Computed values

Crystal & Symmetry & System & Method & Remark & Result & observed \\
\hline
AlTeS & P2$_1$/c & - & PBEsol+D3(BJ) & doubtful & near-Fermi-level density of states (DOS, window half-width ≈ 0.4 eV) 0.191 states/eV per atom & - \\
Co$_7$V$_3$ & C2/m & +1% (100) biaxial strain, out-of-plane dimension fixed & PBEsol & - & near-Fermi-level density of states (DOS, window half-width ≈ 0.2 eV) 0.995 states/eV per atom; strain energy per atom 4.035 meV/atom; avg. in-plane stress (+ = tension) 5.977 GPa & - \\
BiZnPd$_5$ & P4/mmm & +2% biaxial strain parallel to (001) & AM05 & doubtful & near-Fermi-level density of states (DOS, window half-width ≈ 0.2 eV) 0.630 states/eV per atom & - \\
Ta6AlGa & P-4m2 & - & PBEsol & - & atomic volume 17 Å3/atom & - \\
C$_4$H$_{12}$I$_4$N$_2$ & P$\bar{1}$ & - & r2SCAN & - & atomic volume 15 Å3/atom & volume = 14.74 Å³/atom (295 K, diffraction) \\
Ge$_2$H$_4$O$_2$SSe & Pc & P = 2 GPa & r2SCAN+D3(BJ)-ATM & - & calculated electronic band gap 2.6 eV & - \\
Bi$_2$CaO$_4$ & Fd$\bar{3}$m & - & PBEsol & - & shear modulus (VRH average) 31.35 GPa; E$_{Hill}$ 85.53 GPa; elastic stiffness coefficient c$_{11}$ 137.8 GPa; elastic stiffness coefficient c$_{12}$ 88.43 GPa; elastic stiffness coefficient c$_{44}$ 36.77 GPa & - \\
ZnPb$_2$SSe$_2$ & Cmc2$_1$ & - & HSE06 & - & calculated lowest direct bandgap 2.097 eV & - \\
AuSb$_2$ & Fm$\bar{3}$m & - & r2SCAN+D4 & - & lowest zone-centre optic mode frequency (negative when imaginary) 77.43 1/cm & - \\
TiRhCoGe & R3m & +1.6% biaxial strain in the (0001) plane, other dimensions held & r2SCAN & - & calculated electronic band gap 0.5 eV & - \\
GaNiCo$_2$ & P4/mmm & using the Pt$_2$NiGa cell parameters & r2SCAN & - & longitudinal sound speed in the polycrystalline material 4.045 km s⁻¹; speed of sound (shear waves, polycrystal) 2.385 km s⁻¹; θ$_D$ from elastic constants 328.3 K & - \\
AgCaCl$_6$ & R$\bar{3}$m & using the BaAgCl$_6$ cell parameters & r2SCAN & - & near-Fermi-level density of states (DOS, window half-width ≈ 0.2 eV) 0.271 states/eV per atom & - \\